First-principles data

[r2SCAN] EuGa2 intermetallic (P63/mmc): volume = 22 Å³ per atom [experimental value: EuGa2 (Imma): volume 22.42 Å³/atom (diffraction)]